Computed values

At the mBJ level, ordered Ba0.5Sr0.5HfO3 (space group #121) shows a mean electron effective mass of 0.69 electron masses. At the LDA level, a 2D sheet of ZrSnSSe3 shows a work function of 6.03 eV. At the PBEsol level, a (010)-oriented ordered NiGe0.5Si0.5 surface (space group #26) (film thickness 17.0 Å) shows a mean distance to the nearest neighbour of 2.283 Å, a distance between the film's outermost nuclei of 15.54 Å and a shortest distance between two atoms of 2.210 Å. According to LDA, the point defect V(W)^× (site 1 of 2) in ordered W0.5Mo0.5S1.75Te0.25 (space group #156) (36-atom host supercell) has a calculated widest gap near the Fermi level of 0.453 eV and a calculated gap between filled and empty levels of 0.453 eV. According to SevenNet-l3i5 (machine-learned potential), the point defect V(Sb)^× (next to 6 Au and 3 Cu) in AuCuSb (space group #25) (24-atom supercell, referenced to the pure elements) (remark: doubtful: it relaxed to a cell whose proportions differ from the given one's by over 8%) has a formation energy of 0.79 eV. At the PBE level, In2Y3Al3N8 (space group #6) shows a volume of 14.4 Å³ per atom. According to r2SCAN+D3(BJ), the point defect V(O)^× (site 2 of 3) in GeSi2O6 (space group #5) (36-atom supercell, referenced to the pure elements) (remark: doubtful: it includes the strain energy of another functional's geometry) has a formation energy of 5.96 eV. At the vdW-DF-C09 level, niobium diselenide (space group #194) (remark: doubtful: it includes the strain energy of another functional's geometry) shows a formation energy of -0.89 eV per atom. At the rSCAN level, a (110)-oriented zinc-blende Si0.5Ge0.5 surface (slab thickness 5.9 Å, H-passivated) shows a calculated band gap of 1.77 eV. Experiment gives Si0.5Ge0.5 (alloy, amorphous) an optical gap of 1.45 eV (film, hydrogenated a-Si,Ge:H, about 50 at.% Ge, glow discharge, Tauc plot). According to PBEsol, the point defect F(O) (site 3 of 5) in silica (space group #5) (1 of 16 replaced) has a lattice constant a of 7.678 Å, a lattice constant b of 11.91 Å, a lattice constant c of 5.143 Å, a mean distance from the doped site to its 2 nearest neighbours of 2.085 Å and a change in volume per atom of 0.310 %. At the PBE level, Fe2Co3Ni3 (space group #47) shows a lattice constant a of 3.520 Å, a lattice constant b of 3.545 Å, a lattice constant c of 7.114 Å, a density of 8.692 g/cm³, a mean distance to the nearest neighbour of 2.494 Å and a mean distance from Ni to its 12 nearest neighbours of 2.505 Å. According to PBEsol, a (110)-oriented chromium tantalate surface (space group #109) (film thickness 7.0 Å) has an electron affinity of 5.27 eV. At the WC level, a (001)-oriented rock-salt vanadium carbide surface (film thickness 4.1 Å) (remark: doubtful: it includes the strain energy of another functional's geometry) shows a surface energy of 1.66 J/m². Experimentally, VC (Fm-3m) has a mean surface energy of 1.35 J/m². According to rev-vdW-DF2, PbSnSSe (space group #156) has a lattice constant a of 4.116 Å and a lattice constant c of 7.629 Å. According to PBEsol, the point defect V(S)^× (site 3 of 3) in Sn3PtS7Se (space group #160) (24-atom host supercell) has a calculated widest gap near the Fermi level of 0.267 eV and a calculated gap between filled and empty levels of 0.267 eV. According to PBEsol, the point defect I(Se) in a sheet of SnSeTe (I doping level: 14.3%) has a density of states within about 0.4 eV of the Fermi level of 0.317 states/eV per atom. At the PBEsol level, a (10-10)-oriented HfMnGe surface (space group #189) (film thickness 5.7 Å) shows a mean distance to the nearest neighbour of 2.521 Å, a distance between the film's outermost nuclei of 4.221 Å and a shortest distance between two atoms of 2.413 Å. According to HSE06@PBE, SrCaW2O8 (space group I-4) has a calculated band gap of 6.07 eV. At the PBEsol level, Sr2InAl7 (space group C222) shows a shear modulus (Hill average) of 28.36 GPa, a Young's modulus (Hill average) of 72.64 GPa and a Poisson's ratio (Hill average) of 0.281. At the r2SCAN level, KSnAs (space group P63mc) shows a lattice constant a of 4.139 Å, a lattice constant c of 12.81 Å, a density of 4.067 g/cm³, a mean distance to the nearest neighbour of 2.921 Å and a shortest distance between two atoms of 2.729 Å. Experimentally, it has a = 4.102, c = 12.816 Å (diffraction). According to r2SCAN, a (110)-oriented CsCl-type PdCu surface (film thickness 14.7 Å) has a work function of 5.02 eV. At the PBE level, NaLiCuW2O8 (space group #1) shows a density of 6.256 g/cm³, a mean distance to the nearest neighbour of 1.899 Å, a lattice constant a of 5.222 Å, a lattice constant b of 5.583 Å, a lattice constant c of 6.119 Å and a mean distance from Li to its 5 nearest neighbours of 2.114 Å. According to PBEsol, the point defect N(O) (3-fold site) in LaSc2RuO6 (space group #146) (1 of 24 replaced) has a net spin moment of the cell of 5 μB and a largest spin moment on one atom of 0.825 μB. At the PBE level, ordered Al0.5In0.5N (space group #8) shows a mean electronic relative permittivity of 6.160 and a long-wavelength refractive index (mean over directions) of 2.482. At the PBEsol level, Hg3AsSe3SI (space group #186) shows a calculated widest gap near the Fermi level of 1.426 eV and a calculated gap between filled and empty levels of 1.426 eV. At the PBE level, the point defect Ga(Fe) (site 2 of 2) in FeCoSi (space group #164) (with 8.33% gallium and -1.2% equibiaxial strain parallel to (0001) in the ordered crystal's frame) (remark: doubtful: the cell's symmetry or starting geometry may have kept it from a lower structure) shows a density of states within about 0.4 eV of the Fermi level of 0.923 states/eV per atom, a spin polarisation near the Fermi level of -27.49 %, a net spin moment of the cell of 21.62 μB and a largest spin moment on one atom of 2.369 μB. At the vdW-DF-cx level, the point defect V(C)^× (site 2 of 3) in Ge2PbC3 (space group #156) (24-atom supercell, referenced to the pure elements) (remark: doubtful: it includes the strain energy of another functional's geometry) shows a formation energy of -2.84 eV. According to r2SCAN+D3(BJ), ordered WSe1.75S0.25 (space group #160) has a calculated smallest direct gap of 1.586 eV. According to HSE06@PBE, the point defect O(F) (10-fold site) in sodium yttrium fluoride (space group #166) (O doping level: 25%) has a calculated widest gap near the Fermi level of 4.967 eV, a calculated gap between filled and empty levels of 2.920 eV, a net spin moment of the cell of 1 μB and a largest spin moment on one atom of 0.472 μB. At the HSE06@PBE level, a 2D sheet of HfSSe (space group #156) (thickness of 5 layers) (remark: doubtful) shows an electron affinity of 4.81 eV. According to r2SCAN, a (001)-oriented face-centered cubic platinum surface (film thickness 9.9 Å) has a work function of 5.72 eV. Experiment gives Pt (fcc, Fm-3m) a work function of 5.65 eV (polycrystal). According to HSE06, bronze-phase titanium dioxide has a calculated smallest direct gap of 4.713 eV. Experiment gives TiO2 (anatase, I41/amd) a smallest direct gap of 3.98 eV (experiment quoted from earlier work).